[GAM] InYb3C [Pm-3m], -1% uniaxial strain along [111]: electronic DOS in a window of about ±0.2 eV centered on the Fermi energy = 1.475 states/eV per atom, elastic strain energy = 0.556 meV/atom, uniaxial stress σ (positive in tension) = -0.513 GPa
[PBEsol] AlCuIrZr [P4_2/mmc]: calculated bandgap energy = 0.00 eV
[vdW-DF] PdRh2Ir4Cr [P-4m2]: electronic DOS in a window of about ±0.2 eV centered on the Fermi energy = 1.003 states/eV per atom, spin polarization P close to the Fermi level = 7.48 %, largest local spin magnetic moment μ_spin = 1.175 Bohr magnetons
[MACE-MPA-0+D3(BJ) (machine-learned potential)] Ta3ScO9 [Pnma]: G_H = 74.02 GPa, modulus of elasticity (Hill average) = 175.0 GPa, ν_H = 0.182, longitudinal wave velocity of the polycrystalline aggregate = 4.789 km s⁻¹, v_t (polycrystal) = 2.985 km s⁻¹, Debye temperature from elastic constants = 437.0 K
[PBEsol+SOC] Cu6LuN8 [Fm-3m] (remark: doubtful: the run may have ended in a false, metastable or unconverged electronic or spin state): net spin moment = 0.00 μB/atom
[PBEsol] Ni3CuBa2P8 [P-4m2], -1.2% uniaxial strain along [110]: calculated bandgap energy = 0.00 eV
[GFN1-xTB (tight binding)] Si3Ge4 [C2/m], at 1 GPa: calculated E_g (direct) = 0.677 eV
[vdW-DF-C09] Al2GaC [P6_3/mmc]: electronic DOS in a window of about ±0.2 eV centered on the Fermi energy = 0.247 states/eV per atom
[PET-OMat-S (machine-learned potential)] HfTiVS6 [P312] (remark: doubtful: it includes the strain energy of another functional's geometry): heat of formation = -1.19 eV/atom
[PBEsol] AlIn4PSb4 [R3m]: electronic DOS in a window of about ±0.2 eV centered on the Fermi energy = 0.042 states/eV per atom
[rev-vdW-DF2] 4Hc-TaSe2 [P63mc], +0.5% biaxial strain in the (0001) plane: electronic DOS in a window of about ±0.4 eV centered on the Fermi energy = 0.681 states/eV per atom, elastic strain energy = 0.719 meV/atom, average in-plane stress (tensile positive) = 0.990 GPa
[PET-OMat-S (machine-learned potential)] Cr3Hf2Ta3C8 [P2/m] (remark: without LO-TO splitting): highest Γ-point phonon frequency = 707 cm^-1
[r2SCAN] RuTi3 [Fm-3m], at 5 GPa: cell length a = 6.255 Å, ρ = 6.639 g/cc, ⟨d_NN⟩ = 2.709 Å, shortest Ti–X distance (X in the first shell) = 2.709 Å, distance from Ti to its farthest first-shell neighbor = 2.709 Å, change in cell volume = -2.957 %
[MACE-MPA-0 (machine-learned potential)] MgHfRh4Zn2 [I4mm]: K_0 = 166 GPa
[HSE12] Fe2Si [P-3m1]: calculated bandgap energy = 0.00 eV
[PBEsol] TaZr2Sb [P4/mmm]: mean atomic volume = 20.4 Å³ per atom
[PBEsol] Ba2RhAu [R3m]: mean atomic volume = 36.8 Å³ per atom
[r2SCAN] MoK3O4 [I-43m]: electronic DOS in a window of about ±0.2 eV centered on the Fermi energy = 0.576 states/eV per atom, spin polarization P close to the Fermi level = 100 %, largest local spin magnetic moment μ_spin = 0.748 Bohr magnetons
[r2SCAN] TlAgO2 [R-3m], +2.4% biaxial strain in the (11-20) plane: c lattice constant = 19.66 Å, ρ = 8.572 g/cc, ⟨d_NN⟩ = 2.149 Å, shortest Ag–X distance (X in the first shell) = 2.105 Å, distance from Ag to its farthest first-shell neighbor = 2.105 Å, ε_⊥ (normal to the (11-20) plane) = -2.559 % [lab value: unstrained TlAgO2 (3-layer polytype, R-3m): a = 3.568, c = 18.818 Å (powder)]
[PBEsol] AlCo7 [Fm-3m]: cell length a = 7.001 Å, ρ = 8.508 g/cc, ⟨d_NN⟩ = 2.475 Å
[LDA] SiSb2Te4 [R3m], R3m order with 30% unlike pairs (remark: doubtful: it includes the strain energy of another functional's geometry): configurational energy relative to the ordered R-3m structure containing 40% unlike pairs = 2.842 meV/atom
[r2SCAN+rVV10] TaNiF6 [Fm-3m]: net spin moment = 0.27 μB/atom
[PET-OMat-S (machine-learned potential)] Ga3ZnCo4 [P4/mmm]: K_0 = 170 GPa
[r2SCAN] Cu4AgCo3 [Cm], +1.12% shear strain between [100] and [010]: electronic DOS in a window of about ±0.2 eV centered on the Fermi energy = 0.506 states/eV per atom, spin polarization P close to the Fermi level = -44.41 %, largest local spin magnetic moment μ_spin = 1.954 Bohr magnetons, elastic strain energy = 0.123 meV/atom, shear stress σ_s = 0.294 GPa
[optPBE-vdW] Zn2SbV3O8 [R-3m] (remark: not the ground state): electronic DOS in a window of about ±0.4 eV centered on the Fermi energy = 0.428 states/eV per atom, spin polarization P close to the Fermi level = 91.72 %, largest local spin magnetic moment μ_spin = 1.872 Bohr magnetons
[r2SCAN] RbCsF4 [C2/m]: mean atomic volume = 19.2 Å³ per atom
[MACE-MPA-0 (machine-learned potential)] NiRu2Hf3 [I4/mmm], I4/mmm order with 67% unlike pairs: v_t (polycrystal) = 2.102 km s⁻¹, Debye temperature from elastic constants = 274.8 K
[r2SCAN] PdSnS [Pca21]: calculated bandgap energy = 0.18 eV
[HSE06] Sn2CoAu4S7 [C2] (remark: not the ground state; doubtful): direction-averaged hole mass m_h (harmonic mean) = 2.139 m_0
[rSCAN] Hg3BeS4 [P-43m], at 0.5 GPa: mean atomic volume = 22.4 Å³ per atom
[PBEsol] Zn5CoZr [P4/mmm]: electronic DOS in a window of about ±0.2 eV centered on the Fermi energy = 0.690 states/eV per atom
[CAM-B3LYP] ZnMgSe2 [Fdd2]: calculated bandgap energy = 5.65 eV